Simulation summary

r2SCAN run on antiperovskite Na3OI finished: volume = 20.3 Å³/atom
HSE06 run on Mn1 O8 Ti3 (No. 115) finished: volume = 11.0 Å³/atom
r2SCAN run on HfCo2Zn (Fm-3m) finished: volume = 13.6 Å³/atom
r2SCAN run on Ni6 Sb2 Zn5 (No. 166) finished: volume = 14.9 Å³/atom
revTPSS run on In8Ge7O24(CO4) (Cm) finished: volume = 12.6 Å³/atom
r2SCAN run on Ag1 O6 Sb1 Te1 (No. 149) finished: volume = 13.8 Å³/atom
r2SCAN run on WAl3 (C2) finished: volume = 15.3 Å³/atom
r2SCAN run on Be1 Mn2 Si3 (No. 109) finished: volume = 10.5 Å³/atom
HSE06+D3 run on tin monosulfide (No. 166) finished: volume = 24.8 Å³/atom; vs expt.: SnS (Pnma): volume 24.31 Å³/atom (diffraction)
r2SCAN run on FePt4 (I4/m) finished: volume = 14.8 Å³/atom
r2SCAN run on O4 Y3 (No. 63) finished: volume = 13.8 Å³/atom
r2SCAN run on As4 Pd1 Te8 Ti8 (No. 156) finished: volume = 23.5 Å³/atom
r2SCAN run on C41 Si39 (No. 81) finished: volume = 10.2 Å³/atom
r2SCAN+rVV10 run on CsTh2As2P (P63mc) finished: volume = 32.0 Å³/atom
r2SCAN+rVV10 run on In2HfTe4 (P-3m1) finished: volume = 33.6 Å³/atom
r2SCAN+rVV10 run on TlYThTe4 (P2/m) finished: volume = 36.6 Å³/atom
r2SCAN+rVV10 run on Ag2 Cs2 Si1 Te4 (No. 72) finished: volume = 34.3 Å³/atom
r2SCAN run on Ba1 C3 Sr1 (No. 12) finished: volume = 18.9 Å³/atom
r2SCAN+rVV10 run on La2Bi3RhTe9 (P31m) finished: volume = 34.2 Å³/atom
r2SCAN+rVV10 run on Hf1 O4 Th1 (No. 15) finished: volume = 13.4 Å³/atom
r2SCAN+rVV10 run on Al3 K1 Li1 Pt3 Zn2 (No. 129) finished: volume = 17.9 Å³/atom
r2SCAN+rVV10 run on Bi1 S3 Y1 (No. 198) finished: volume = 26.4 Å³/atom
HSE06+D3 run on As2 Cs4 S2 Zn3 (No. 66) finished: volume = 28.4 Å³/atom
r2SCAN run on Cd1 O6 Sn2 Zn1 (No. 26) finished: volume = 11.6 Å³/atom
r2SCAN run on Ba2Au3Zn (P6/mmm) finished: volume = 28.1 Å³/atom
r2SCAN run on B1 Cu1 Gd1 Ge24 P5 Si32 (No. 1) finished: volume = 20.8 Å³/atom
r2SCAN run on NiRu7B16 (Imm2) finished: volume = 8.8 Å³/atom
r2SCAN+D4 run on Nb2S (C2/m) finished: volume = 17.5 Å³/atom
r2SCAN run on Ag1 Ba2 O6 Re1 (No. 87) finished: volume = 15.0 Å³/atom
r2SCAN+rVV10 run on Pt1 Sn1 (No. 221) finished: volume = 18.4 Å³/atom; vs expt.: Pt1 Sn1 (P63/mmc): volume 19.78 Å³/atom (diffraction)
PBE0 run on calcium pyrotantalate (No. 227) finished: volume = 12.9 Å³/atom; vs expt.: volume 12.67 Å³/atom (diffraction)
r2SCAN+D4 run on lanthanum tritelluride (No. 63) finished: volume = 32.6 Å³/atom